rocksalt titanium nitride (Fm-3m) / DFT-LDA / V/N 9 A^3/atom; vs lab value: volume 9.51 Å³/atom (diffraction)
NiAs-type barium oxide / MACE-MPA-0 (machine-learned potential) / formation energy -2.6 eV per atom; vs lab value: BaO (Fm-3m): formation enthalpy -548 kJ/mol (298.15 K)
ZrCr3N4 (Cmmm), at 9 GPa / CHGNet 0.3.0 (machine-learned potential) / V/N 9 A^3/atom
15R-silicon carbide (R3m) / AM05 / directionally averaged hole effective mass (harmonic mean) 0.620 m_e; vs lab value: SiC (6H, P63mc): hole mass 1 m_e (single overall value)
YIn4N5 (I4/mmm) / r2SCAN meta-GGA (remark: doubtful) / wavenumber of the lowest-lying optical phonon at the Brillouin zone centre (negative if imaginary) 84.84 1/cm
monoclinic hafnium oxide (P2_1/c), -1% biaxial strain in the (001) plane / HSE06@PBE / computed bandgap energy 5.9 eV; vs lab value: unstrained HfO2 (monoclinic, P21/c): band gap 5.7 eV
B2 MnZn (Pm-3m), +1.6% biaxial strain in the (001) plane, other dimensions held / RPBE / electronic DOS in a window of about ±0.4 eV centered on the Fermi energy 0.551 states/eV per atom / maximum spin magnetic moment on a single atom 3.817 μ_B / elastic strain energy 1.838 meV/atom / ⟨σ∥⟩ (tension positive) 1.627 GPa; vs lab value: unstrained Mn0.50Zn0.50 (alloy, β1, CsCl type, Pm-3m): ordered moment 3.4 μB (for Mn, canted, total Mn moment, neutron diffraction)
zirconium germanate (ZrGeO4) (Pmn2_1) / PBE+U / effective mass of electrons 0.37 m_e
SnS, sheet / DFT-LDA (remark: doubtful) / effective mass of electrons 1.03 m_e
cubic strontium hafnate (Pm-3m) / r2SCAN meta-GGA / V/N 14 A^3/atom
SnGeSb2TeSe4 (Cm) / PET-OMat-S (machine-learned potential) / V/N 29 A^3/atom
BeZnS2 (P3m1), +3% biaxial strain in the (0001) plane / DFT (PBE) / V/N 18 A^3/atom
zincblende Si0.5Ge0.5 / GW (G₀W₀@LDA) / computed bandgap energy 1.0 eV; vs lab value: Si0.5Ge0.5 (alloy, amorphous): optical gap 1.43 eV (film, hydrogenated a-Si,Ge:H, about 50 at.% Ge, magnetron sputtered, Tauc plot)
RuCo (C2/m) / DFT (PBE) / unit-cell edge length a 9.379 Å / lattice parameter b 2.647 Å / lattice parameter c 4.471 Å / density ρ 10.83 g/cm³ / average distance from each atom to its closest neighbor 2.539 Å / cell angle beta (conventional cell) 117.8 degrees
CdMg4S4Te (R3m) / MACE-MPA-0 (machine-learned potential) (remark: without LO-TO splitting) / highest optical phonon frequency at Γ 364 1/cm
KInTe2 (I4/mcm), +1.5% biaxial strain in the (110) plane / DFT (PBE) / V/N 37 A^3/atom; vs lab value: unstrained KInTe2 (I4/mcm): volume 33.78 Å³/atom (296 K, diffraction)